First-principles data

crystal & space group & functional & volume [Å³/atom] & measured \\
\hline
YScTa2Ga4As4 & C222 & DFT-PBEsol & 17.2 & - \\
strontium titanate & Imma & DFT-PBEsol & 11.8 & SrTiO3 (Pm-3m): volume = 11.91 Å³/atom (diffraction) \\